First-principles data

Within DFT-r2SCAN, YPdAu (Cmcm) is found to have a total magnetic moment per atom of 0.00 Bohr magnetons per atom. Within r2SCAN+rVV10, InAsSe(150) (Cmcm) (remark: perhaps lowered by a distortion) is found to have a surface energy γ of 0.20 J m-2. Within DFT-r2SCAN, beta′-AuZn is found to have a volume of 15.6 Å³ per atom. As measured, it has a volume of 15.58 Å³/atom (diffraction). Within DFT-r2SCAN, Pd$_5$InAl$_2$(131) (Cmmm) is found to have a surface energy γ of 1.45 J m-2.